With PBE, we obtain for rock-salt SrO (space group Fm-3m) a computed VBM–CBM gap of 3.33 eV. Experiment gives it a band gap of 5.7 eV. With WC, we obtain for Ni3La7 (space group P6_3mc) a computed VBM–CBM gap of 0.00 eV. In the lab, it shows a band gap of 0 eV (hexagonal, a metal, no gap). With r2SCAN, we obtain for tausonite (TiSrO3) a computed VBM–CBM gap of 2.41 eV. Experiment gives TiSrO3 (Pm-3m) a band gap of 3.2 eV (bulk). Calculations on a two-dimensional structure of BiSbS3 with PBE0@PBE yield a computed VBM–CBM gap of 2.00 eV. With PBEsol, we obtain for a sheet of HfSe2 a computed VBM–CBM gap of 0.45 eV. With HSE06, we obtain for Pt2Ti2SiGe (space group P-4m2) (-3.6% uniaxial strain along [100], other dimensions held) a computed VBM–CBM gap of 1.51 eV. Calculations on SnSi2 (space group Fm-3m) with PBE yield a computed VBM–CBM gap of 0.00 eV. With PBEsol+U, we obtain for Mn2SrBaO6 (space group P-6m2) (spins alternating (0001) planes) a computed VBM–CBM gap of 2.41 eV. With LDA (VWN), we obtain for a sheet of ZrNCl (+1.2% biaxial strain in its plane) a computed VBM–CBM gap of 1.66 eV. With HSE06, we obtain for ordered GaSb0.25As0.75 (space group P-43m) (on the lattice of In4SbAs3) a computed VBM–CBM gap of 0.00 eV. In experiments on GaSb0.25As0.75 (alloy, F-43m), the band gap is 1.08 eV (film, 300 K, photoemission). Calculations on AgV2O4 (space group I4_1/amd) (no spin) with RPBE yield a computed VBM–CBM gap of 0.00 eV. With PBEsol, we obtain for a sheet of Pt4Tl2Bi3Br3 a computed VBM–CBM gap of 1.27 eV. With mBJ, we obtain for In2GaAlN4 (space group I-42m) a computed VBM–CBM gap of 1.67 eV. With PBEsol, we obtain for Ga3PAs2 (space group P3m1) a computed VBM–CBM gap of 0.67 eV. With GW (G0W0@PBEsol), we obtain for rutile GeO2 (space group P4_2/mnm) a computed VBM–CBM gap of 3.67 eV. In experiments on it, the band gap is 4.68 eV (rutile). Calculations on Re2La3O10 (space group C2/m) (-1.5% biaxial strain in the (001) plane) with PBE yield a computed VBM–CBM gap of 0.00 eV. With PBEsol, we obtain for Ni5S8 (space group C2/m) (-1% biaxial strain in the (001) plane) a computed VBM–CBM gap of 0.00 eV. With PBE, we obtain for Ge7Si5 (space group C2) a computed VBM–CBM gap of 0.53 eV. With GLLB-SC, we obtain for ordered W0.5Mo0.5S2 (space group P-6m2) (at 1.5 GPa) a computed VBM–CBM gap of 1.10 eV. Measurements on W0.5Mo0.5S2 (alloy, P63/mmc) at ambient pressure find a band gap of 1.4 eV (photoluminescence at ambient conditions). With LDA, we obtain for GeSi2N4 (space group R3m) a computed VBM–CBM gap of 2.44 eV. With PBEsol, we obtain for InB2N3 (space group Cmc21) a computed VBM–CBM gap of 0.83 eV. Calculations on NiPtV (space group Pmmm) with LDA yield a computed VBM–CBM gap of 0.00 eV. With HSE06, we obtain for TiSiO4 (space group P-3m1) (on the lattice of HfSiO4) a computed VBM–CBM gap of 4.12 eV. With LDA, we obtain for LaLiSb2O7 (space group I-4m2) a computed VBM–CBM gap of 0.28 eV. With PBEsol, we obtain for Nb4TlO5F (space group P4/mmm) a computed VBM–CBM gap of 0.00 eV. With HSE06@PBE, we obtain for GaAlN2 (space group Pm) (-0.75% biaxial strain in the (100) plane) a computed VBM–CBM gap of 3.12 eV. Calculations on K2Sb2Al2O7 (space group P-3m1) (+2.4% shear strain between [1-100] and [0001]) with HSE06@PBE yield a computed VBM–CBM gap of 4.46 eV. With WC, we obtain for LuTaO4 (space group P-4m2) a computed VBM–CBM gap of 1.98 eV. Calculations on Mg3SeTe2 (space group Imm2) (+3% uniaxial strain along [100], other dimensions held) with HSE06+D3(BJ) yield a computed VBM–CBM gap of 2.99 eV. With HSE06@PBE, we obtain for ordered Sn0.5Ge0.5Te (space group R-3m) a computed VBM–CBM gap of 0.48 eV. Calculations on InYN2 (space group C2/m) with revTPSS yield a computed VBM–CBM gap of 0.57 eV. With PBEsol, we obtain for Ti2SrBaO6 (space group R3m) (-2% biaxial strain in the (0001) plane) a computed VBM–CBM gap of 1.91 eV. As measured, Ba0.5Sr0.5TiO3 (alloy, Pm-3m) has an optical gap of 3.2 eV (film, spin-coated at 8000 rpm on Si(100), annealed 850 C, reflectance Tauc plot).